How well do first-principles methods describe ZnMn2(PO4)2·H2O (P21/c)?

Volume
- calculated, r2SCAN+U: 10.83 Å³/atom
- lab: 10.78 Å³/atom (296 K, diffraction)